NaScW₂O₈ (I-4, tetragonal)
functional: SCAN
remark: doubtful: it includes the strain energy of another functional's geometry
energy of formation: -2.7 eV/atom

Cu₂CdSnTe₂S₂ (Fmm2, orthorhombic)
functional: PET-OMat-S (machine-learned potential)
energy of formation: -0.3 eV/atom

MAX-phase V₂CGe, at a pressure of 6 GPa
functional: MS-B86bl
volume: 11 Å³/atom

HfTiNb8 (Cmmm), +1.5% biaxial strain in the (010) plane
functional: r2SCAN
density of states within about 0.2 eV of the Fermi level: 1.474 states/eV per atom

LaAu2Ag2 (I4/mmm)
functional: WC
energy of formation: -0.4 eV/atom

TaAs (P-6m2)
functional: LDA
volume: 17 Å³/atom

hcp Ag, -2% (11-20) biaxial strain
functional: PBEsol
density of states within about 0.2 eV of the Fermi level: 0.276 states/eV per atom
mean Fermi velocity: 13.39 10⁵ m/s
energy relative to the unstrained cell: 5.796 meV/atom
mean in-plane stress, positive in tension: -2.750 GPa

TaPdGe (P-6m2)
functional: PET-OMat-S (machine-learned potential)
volume: 16 Å³/atom

Ag2In (Fd-3m)
functional: LDA
density of states within about 0.2 eV of the Fermi level: 0.327 states/eV per atom

Sr₂SH₂ (I4/mmm, tetragonal)
functional: PET-MAD-S 1.6+D3(BJ) (machine-learned potential)
remark: without LO-TO splitting
top optical phonon: 1025 cm-1

BaSrB₂O₅ (P1, triclinic)
functional: PBEsol
static permittivity: 8

Lu₃ScIn₄ (I4/mmm, tetragonal)
functional: WC
remark: doubtful: it includes the strain energy of another functional's geometry
energy of mixing from ScIn and LuIn in the P4/mmm structure: 5.984 meV/atom

NaCl-type CaSe
functional: LDA
bulk modulus: 58 GPa
experiment: bulk modulus = 51 GPa (equation of state)

BaSn₂Te₃ (C2/c, monoclinic)
functional: r2SCAN
density: 5.085 g/cm³
mean distance to the nearest neighbour: 3.004 Å
lattice constant a: 6.759 Å
lattice constant b: 15.31 Å
lattice constant c: 9.878 Å
β of the conventional cell: 104.5 °

CaAgSi₃ (I4mm, tetragonal)
functional: WC
density of states within about 0.2 eV of the Fermi level: 0.214 states/eV per atom

Mg₃Au₄Al (P4/mmm, tetragonal)
functional: mBEEF
volume: 17 Å³/atom

PbCd4S3Se2 (C2/m)
functional: HISS+SOC
calculated band gap: 1.2 eV

Rh₂CoAl₃ (P-3m1, trigonal)
functional: r2SCAN
density: 7.577 g/cm³
mean distance to the nearest neighbour: 2.509 Å
lattice constant a: 4.144 Å
lattice constant c: 5.093 Å
mean distance from the Rh site to its 8 nearest neighbours: 2.546 Å

BaAgAuTe₂ (Cmme, orthorhombic)
functional: optPBE-vdW
hole mass (harmonic mean over directions): 0.299 m_e

Au₃AgCu₂ (P4/mmm, tetragonal)
functional: HSE06
volume: 16 Å³/atom

BaMoPO₆ (P312, trigonal)
functional: HSE06
remark: not the ground state
energy of formation: -2.3 eV/atom

ZrPtS₃Te (P3m1, trigonal)
functional: r2SCAN+rVV10
density: 6.208 g/cm³
mean distance to the nearest neighbour: 2.532 Å
lattice constant a: 3.653 Å
lattice constant c: 11.80 Å
mean distance from the Pt site to its 6 nearest neighbours: 2.415 Å

antiperovskite Ti₃InN, +1% (001) biaxial strain
functional: PBEsol+DMFT
largest lasting moment of a d shell in the paramagnet: 0.290 μB
largest instantaneous moment of a d shell: 1.629 μB
mass enhancement of the quasiparticles: 1.349

Li2GeI4 (C2/m), on the lattice of Li2SnI4
functional: WC
calculated band gap: 2.1 eV

Sn₃S₂Se₄ (P3m1, trigonal), -0.5% uniaxial deformation along [0001]
functional: HSE06+D3(BJ)
calculated smallest direct gap: 1.701 eV
energy relative to the unstrained cell: 0.068 meV/atom
uniaxial stress, positive in tension: -0.189 GPa

FrAu2CuSe2 (C2/m), +1% uniaxial strain along [010]
functional: PBEsol
lowest optical phonon at the zone centre (negative if imaginary): 34.27 cm⁻¹

Fe5Al2 (R-3m)
functional: PBEsol+DMFT
calculated band gap: 0.0 eV

CoRh₂In (Fm-3m, cubic)
functional: r2SCAN
lowest optical phonon at the zone centre (negative if imaginary): 161.3 cm⁻¹

MoVCu₂Ge₄ (P4mm, tetragonal)
functional: LDA
calculated band gap: 0.0 eV

ordered Hf₀.₅Ti₀.₅Cu₂Al (P-6m2, hexagonal)
functional: PET-OMat-S (machine-learned potential)
volume: 15 Å³/atom

Ca₂PtH₄ (I4/mmm, tetragonal)
functional: mBEEF
energy of formation: -0.6 eV/atom

ordered Nb₂CSe₀.₅S₀.₅Te (Cm, monoclinic), +1% (100) biaxial strain
functional: HSE06+D3(BJ)
volume: 17 Å³/atom